| Crystal | Symmetry | System | Functional | Result | observed |
|---|---|---|---|---|---|
| SiS₂ | P2₁/c | - | rev-vdW-DF2 | magnetization M 0.00 μB/atom | - |
| SrS₂C₂N₂ | C2/c | - | hybrid DFT (HSE06) | calculated VBM–CBM gap 5.00 eV | - |
| Y2Mn2Si2C | C2/m | - | DFT (r2SCAN) | E_form -0.65 eV per atom | - |
| RuB₂ | Pnma | - | hybrid DFT (HSE06) | calculated lowest direct bandgap 1.03 eV | - |
| ZnSm₅ | C2/m | - | DFT (r2SCAN) | K_0 39 GPa | - |
| Cu₆Th₅(010) slab | Cmmm | - | DFT (r2SCAN) | γ_surf 1.11 J m-2 | - |
| CsCl-type ZnSc | - | - | DFT-PBEsol | K_0 84 GPa | - |
| defect chalcopyrite SnHg₂Se₄ | I4̄ | - | hybrid DFT (HSE06) | calculated lowest direct bandgap 1.09 eV; density 6.78 g/cm^3; ΔE vs. competing phases -3 meV atom⁻¹ | density = 7.03 g/cm³ (thiogallate (defect chalcopyrite)) |
| MgCuSe₃ | C2/c | - | Meep, on r2SCAN | wire-grid polarizer extinction ratio at 365 nm 11.4 dB; pass-axis transmittance of the wire grid at 365 nm 73 % | - |
| α-Sc | - | - | DFT (r2SCAN) | shear modulus G 37 GPa; modulus of elasticity in tension 92 GPa | shear modulus = 30.6 GPa (single crystal, Hill average of measured single-crystal constants), Young's modulus = 75.2 GPa (α, hcp, 300 K) |
| SnCdP₂ chalcopyrite | - | - | DFT (r2SCAN) | electron-phonon coupling strength calculated with r2SCAN at a hole concentration of 0.05 per atom 0.193; ω_log (r2SCAN, 0.05 holes/atom) 13.2 meV; superconducting T_c from an anisotropic r2SCAN calculation at a hole concentration of 0.05 per atom 0.0 K; r2SCAN-calculated critical temperature for superconductivity at a hole doping level of 0.05 per atom 0.0 K | - |
| Mn₃Mo₃B₈ | Pmm2 | - | DFT (r2SCAN) | density 7.21 g/cm^3; ΔE vs. competing phases 26 meV atom⁻¹; cohesive energy 5.88 eV per atom; density of states at the Fermi level 0.34 per eV per atom | - |
| L12 Zn₃Mn | Pm3̄m | - | DFT-PBEsol | largest phonon-limited transport spin polarisation along any direction 0.00 %; absolute value of the average spin polarisation of the phonon-limited current 0.00 %; lowest principal resistivity ρ_min at room temperature (phonon scattering only) 15.58 uOhm cm | - |
| Li3ScIn4 | R-3m | - | DFT (r2SCAN) | atomic volume 20.2 Å^3/atom | - |
| BiLuBa₂O₆ | R3̄ | - | r2SCAN0 | E_form -2.66 eV per atom | - |
| Ti₆O | P3̄1c | - | DFT (r2SCAN) | K_0 141 GPa | - |
| NiNa₃O₃ | P1̄ | - | DFT (r2SCAN) | E_form -1.38 eV per atom | - |
| Nb2Ge | Pnma | - | DFT (r2SCAN) | spin polarization P of the electric current (P < 0 for minority spin) 0.00 %; smallest principal plasma frequency 2.77 eV; ω_p (maximum over directions) 3.56 eV; electron mean free path–resistivity product λρ_0 21.6 10⁻¹⁶ Ω m²; (ρλ)_min (best transport axis) 18.2 10⁻¹⁶ Ω m²; highest ρλ among the transport axes 27.9 10⁻¹⁶ Ω m² | - |
| ZnMg₂P₂ | P3m1 | - | DFT (r2SCAN) | atomic volume 18.3 Å^3/atom | - |
| ZnNa₂Se₂ | Ibam | - | AMSET without the carriers' screening of phonons (r2SCAN's bands fitted to HSE06's, with spin-orbit coupling) | POP share of the total hole scattering rate at 600 K (pure crystal) 98 %; AMSET p-type PF_best/PF_worst at 600 K and the optimal doping for the best axis 1.3; p-type PF_max (AMSET, best axis, 600 K) 3.5 μW/(cm K²); σ (p = 10¹⁹ cm⁻³, 600 K, AMSET) 3 S/cm; μ_p from AMSET at 600 K and 10¹⁹ holes/cm³ 2 cm²/(V s) | - |
| C16 Zr2Ni | I4/mcm | (112) surface, no spin | DFT (r2SCAN) | workfunction 3.60 eV | - |
| AlGaN₂ | P3m1 | - | a calculation of effective masses (r2SCAN on HSE06's structure, without spin-orbit coupling) | electron effective mass for density of states calculations 0.25 m0; hole density-of-states effective mass 2.80 m0; average hole effective mass 1.68 m0; minimum energy separation to the next conduction band for states near the CBM 2.75 eV; effective electron mass m_n* in the direction of lowest mass 0.25 m0; electron effective mass in the heaviest direction 0.26 m0 | - |
| Mn(111) slab | Im3̄m | - | DFT (r2SCAN) | workfunction 3.64 eV | Mn (I-43m): work function = 3.83 eV (recommended value) |
| Ti₄CN₃ | Pm3̄m | - | DFT (r2SCAN) | K_0 290 GPa | - |